Calculated properties

SrLi2S2 (space group #141); G0W0+BSE; refractive index at 589 nm with excitons: 2.150
GaScAl2N4 (space group #119); HSE06+BSE; refractive index at 589 nm with excitons: 2.621
Y3GaO6 (space group #36); HSE06+BSE; refractive index at 589 nm with excitons: 2.050
Ca4ZnO5 (space group I4), +1.5% biaxial strain in the (001) plane; HSE06+BSE; refractive index at 589 nm with excitons: 2.064
Zn3P2O8 (space group #2), -1.5% [010] uniaxial strain; G0W0+BSE; refractive index at 589 nm with excitons: 1.760
B2 MgO; HSE06+BSE; refractive index at 589 nm with excitons: 1.968 [measured: MgO (Fm-3m): refractive index 1.74 (mean index)]
GdLuO3 (space group #194), with the lattice vectors of GdScO3; HSE06+BSE; refractive index at 589 nm with excitons: 2.005
B2 CsBr, (110) plane strained biaxially by -2.4%; G0W0+BSE; refractive index at 589 nm with excitons: 1.784 [measured: unstrained CsBr (Pm-3m): refractive index 1.669 (at 3000 nm)]
CIn4Cl6O (space group #160), P = 1 GPa; G0W0+BSE; refractive index at 589 nm with excitons: 2.281
Mg2HfGeO6 (space group #146), +1.2% [0001] uniaxial strain; HSE06+BSE; refractive index at 589 nm with excitons: 2.006
Al4CO4 (space group #36), (001) biaxial strain, ε∥ = +2%, ε⊥ = 0; G0W0+BSE; refractive index at 589 nm with excitons: 1.864 [measured: unstrained Al4CO4 (orthorhombic): refractive index 1.985 (at 589 nm, least principal value)]
PbAs2O6 (space group #162); HSE06+BSE; refractive index at 589 nm with excitons: 2.126 [measured: refractive index 2.2 (average index)]
PbHfSiO5 (space group #15); HSE06+BSE; refractive index at 589 nm with excitons: 2.197
GeTiO3 (space group #99), P = 16 GPa; HSE06+BSE; refractive index at 589 nm with excitons: 2.717
KNaBa2Br6 (space group #146); HSE06+BSE; refractive index at 589 nm with excitons: 1.865
GdScO3 (space group P63/mmc); HSE06+BSE; refractive index at 589 nm with excitons: 2.002 [measured: GdScO3 (Pnma): refractive index 2.17 (film, ellipsometry at 400 nm)]
SnZrO3 (space group Amm2), +1% biaxial strain in the (010) plane; HSE06+BSE; refractive index at 589 nm with excitons: 2.597
NaLaZr2O6 (space group #15); HSE06+BSE; refractive index at 589 nm with excitons: 1.954
BaSrSnO4 (space group #36); G0W0+BSE; refractive index at 589 nm with excitons: 1.959
SrCaY4O8 (space group #38); HSE06+BSE; refractive index at 589 nm with excitons: 2.046
CdAl2O4 (space group #74), (001) plane strained biaxially by +4.5%; HSE06+BSE; refractive index at 589 nm with excitons: 1.919
RbCdCl3 (space group #221), with the lattice vectors of RbMnCl3; HSE06+BSE; refractive index at 589 nm with excitons: 1.905 [measured: unstrained RbCdCl3 (Pnma): refractive index 1.736 (powder, at 589 nm, greatest principal value, grain immersion in white light)]
HfGeN2O (space group #9), (001) biaxial strain, ε∥ = -1.5%, ε⊥ = 0; G0W0+BSE; refractive index at 589 nm with excitons: 2.166
Sr2SiH8 (space group C2/m); G0W0+BSE; refractive index at 589 nm with excitons: 1.942